Calculated properties

We ran PBE+D3(BJ) on Sn$_{2}$SSe$_{3}$ in P$\bar{3}$m1, #164 (-0.5% biaxial strain parallel to (0001)) and found that its directional harmonic mean hole mass ⟨1/m$_{h}$*⟩⁻¹ is 0.604 m₀, its E(ε) − E(0) is 0.480 meV/atom and its direction-averaged in-plane stress σ$_{ip}$ (positive for tension) is -0.615 GPa. We ran DFT-PBEsol on rhombohedral ScCuO$_{2}$ (+1.2% axial strain in the [0001] direction) and found that its static ε$_{r}$ is 13.6. We ran DFT-PBEsol on WGe in Pmma, #51 and found that its density is 14.26 g cm⁻³, its mean NN distance is 2.677 angstrom, its cell parameter a is 4.398 angstrom, its cell length b is 3.105 angstrom, its lattice parameter c is 4.373 angstrom and its Ge-site bond length averaged over the 12 nearest neighbours is 2.821 angstrom. When ZnCrMnO$_{4}$ in C2/c, #15 is calculated with PBE+U, the magnetic moment is 0.00 μB/atom. When GeS in P6$_{3}$/mmc, #194 is calculated with revPBE, the D(E) averaged from about 0.2 eV below to about 0.2 eV above E$_{F}$ is 0.128 states/eV per atom. We ran PBE+D3(BJ) on CuSe in Fm-3m (remark: doubtful) and found that its E − E(P63/mmc) is -7.92 meV/atom. When ZrRuCo5Ge6 in Cmm2 (+3% biaxial strain in the (010) plane, other dimensions held) is calculated with DFT-PBE, the D(E) averaged from about 0.4 eV below to about 0.4 eV above E$_{F}$ is 0.858 states/eV per atom. When CuAuO2 in R-3m is calculated with DFT-PBEsol, the density is 8.668 g cm⁻³, the mean NN distance is 1.886 angstrom, the cell parameter a is 3.479 angstrom, the lattice parameter c is 16.04 angstrom and the Au-site bond length averaged over the 6 nearest neighbours is 2.197 angstrom. We ran DFT-PBE on Fe$_{2}$Co$_{2}$PdNi$_{3}$ in Pmm2, #25 ([100], [010] shear strain component = +1.5%) and found that its magnetic moment is 1.39 μB/atom. When ScInN$_{2}$ in R$\bar{3}$m, #166 (-3.6% equibiaxial strain in (0001), other strain components zero) is calculated with PET-OMat-S (machine-learned potential), the lowest zone-centre optic mode frequency (negative when imaginary) is 152.2 cm⁻¹. When h-BN in P6$_{3}$/mmc, #194 (+2% axial strain in the [1$\bar{1}$00] direction) is calculated with rev-vdW-DF2 (remark: without LO-TO splitting), the ω$_{max}$(Γ) is 1318 cm⁻¹. When unstrained BN (hexagonal, AA' stacking, P63/mmc) is measured, the highest zone-centre phonon is 1367 cm⁻¹ (infrared spectroscopy). We ran DFT-PBE on Mg$_{6}$ZnS$_{7}$ in R$\bar{3}$m, #166 (-1.5% axial strain in the [0001] direction) and found that its atomic volume is 17.5 Å3/atom. We ran DFT-PBE on sudburyite (PdSb) in P6$_{3}$/mmc, #194 and found that its D(E) averaged from about 0.2 eV below to about 0.2 eV above E$_{F}$ is 0.457 states/eV per atom and its average Fermi velocity is 7.648 10⁵ m/s. We ran PBE+D3(BJ) on InGaSSe in P-6m2 and found that its cell parameter a is 3.802 angstrom, its lattice parameter c is 15.98 angstrom, its density is 4.907 g cm⁻³ and its mean NN distance is 2.508 angstrom. When Ir$_{2}$CoAl$_{3}$ in C2/m, #12 (+2.4% axial strain in the [010] direction) is calculated with DFT-PBE, the largest single-site spin moment (m$_{max}$) is 0.251 Bohr magnetons. We ran DFT-r2SCAN on C14 ZrOs$_{2}$ (-1.2% biaxial strain parallel to (0001)) and found that its strain perpendicular to the (0001) plane is 1.179 %. We ran SevenNet-0 (machine-learned potential) on SrNbAsS6 in P312 and found that its VRH shear modulus G is 9.06 GPa, its E$_{VRH}$ is 25.31 GPa, its elastic stiffness coefficient c$_{11}$ is 69.62 GPa, its elastic stiffness coefficient c$_{12}$ is 43.94 GPa, its elastic stiffness coefficient c$_{13}$ is 28.43 GPa and its elastic stiffness coefficient c$_{33}$ is 44.73 GPa. When Ba2ZrTiO6 in P4/mmm is calculated with DFT-r2SCAN, the formation energy per atom is -3.54 eV atom⁻¹. When cubic NaTaO$_{3}$ in Pm$\bar{3}$m, #221 ([110], [001] shear strain component = +4.5%) is calculated with DFT (LDA), the mean NN distance is 2.116 angstrom, the min. O–1NN distance is 1.963 angstrom and the d$_{max}$ from O to its first coordination shell is 1.963 angstrom. We ran DFT-PBE on a 2D slab of TiS$_{2}$ and found that its VBM depth below vacuum is 5.77 eV. We ran LDA (VWN) on a 2D slab of SnSe$_{2}$ (biaxial in-plane strain ε = +0.5%) and found that its theoretical band gap E$_{g}$ is 0.68 eV. We ran PBE+D3(BJ) on ZnHgF3 in R-3c and found that its D(E) averaged from about 0.2 eV below to about 0.2 eV above E$_{F}$ is 0.476 states/eV per atom. When ZrSi$_{3}$O$_{8}$ in P$\bar{4}$m2, #115 (-1.5% biaxial strain parallel to (001)) is calculated with DFT-PBEsol, the E(ε) − E(0) is 2.883 meV/atom and the direction-averaged in-plane stress σ$_{ip}$ (positive for tension) is -1.474 GPa. We ran DFT (LDA) on ZrSe2 in Fm-3m (remark: doubtful) and found that its D(E) averaged from about 0.2 eV below to about 0.2 eV above E$_{F}$ is 0.504 states/eV per atom. We ran HSE06@PBE on Ba$_{2}$LaTaO$_{6}$ in Pmm2, #25 (pressurized to 2 GPa) and found that its theoretical E$_{g}$^dir is 4.847 eV. When Ge$_{5}$Si$_{9}$ in R3m, #160 (+1% biaxial strain parallel to (10$\bar{1}$0)) is calculated with GFN1-xTB (tight binding), the theoretical band gap E$_{g}$ is 0.17 eV. We ran LAK on Ti$_{2}$GeO$_{6}$ in C222, #21 (remark: doubtful: it includes the strain energy of another functional's geometry) and found that its formation energy per atom is -2.78 eV atom⁻¹. When Fe$_{6}$CoPt in P4/mmm, #123 (+1.6% biaxial strain parallel to (100)) is calculated with DFT-PBEsol, the magnetic moment is 2.27 μB/atom. We ran MS2 on PbSnSTe in Amm2, #38 and found that its theoretical band gap E$_{g}$ is 0.47 eV. We ran PBE0 on Sr$_{2}$SnTiO$_{6}$ in P4/mmm, #123 and found that its theoretical E$_{g}$^dir is 4.524 eV. When a 2D slab of GeO is calculated with MS2, the theoretical E$_{g}$^dir is 2.428 eV. When Ba$_{2}$SnTiO$_{6}$ in P4/mmm, #123 (+1% biaxial strain parallel to (110)) is calculated with DFT-r2SCAN (remark: doubtful), the directional harmonic mean hole mass ⟨1/m$_{h}$*⟩⁻¹ is 1.429 m₀.